According to TM, Ti₃Co₂Al₃ (#189) (remark: doubtful: it includes the strain energy of another functional's geometry) has a ΔEf of -0.5 eV/atom.
According to r²SCAN, Lu4As2SbBi (P2/m) has a ΔEf of -1.4 eV/atom.
According to PET-OMAD-S (machine-learned potential), Cu2ZnSnS4 (Pmn21) has a ΔEf of -0.5 eV/atom. Experiment gives Cu2ZnSnS4 (I-4) a formation enthalpy of -468 kJ/mol (at 298 K, by reaction calorimetry from simple sulphides).
At the optB86b-vdW level, TiCu3 (P63/mmc) (remark: doubtful: it includes the strain energy of another functional's geometry) shows a ΔEf of 0.0 eV/atom.
According to PET-OMat-S (machine-learned potential), MoPAs (#12) has a ΔEf of -0.4 eV/atom.
At the MS-PBEl level, HfPt₂S₂Se₄ (#12) (remark: doubtful: it includes the strain energy of another functional's geometry) shows a ΔEf of -0.7 eV/atom.
At the r²SCAN level, K2Ir2TeSe3 (Cm) shows a ΔEf of -0.7 eV/atom.
According to r²SCAN, Sc₃Ru₂Ni (#123) has a ΔEf of -0.6 eV/atom.
According to r2SCAN+rVV10, Ta₃Te₂ (#139) (remark: doubtful: it includes the strain energy of another functional's geometry) has a ΔEf of -0.3 eV/atom.
According to GGA-PBEsol, HfRhNiSn (#216) has a ΔEf of -0.6 eV/atom.
According to MACE-MPA-0 (machine-learned potential), NaOsO3 (Pnma) has a ΔEf of -1.4 eV/atom.
At the optPBE-vdW level, SrCu₃Si₂ (#194) (remark: doubtful: it includes the strain energy of another functional's geometry) shows a ΔEf of -0.2 eV/atom.
According to GAM, Ag3Zn6GaB2O12 (I222) (remark: doubtful: it includes the strain energy of another functional's geometry) has a ΔEf of -1.2 eV/atom.
According to PET-OMat-S (machine-learned potential), Sc4PtNi2Au (R-3m) has a ΔEf of -0.7 eV/atom.
According to HSE, Mg₂CdSe₃ (#12) has a ΔEf of -1.1 eV/atom.
At the rev-vdW-DF2 level, AuSb₂F₁₂ (#2) shows a ΔEf of -2.0 eV/atom.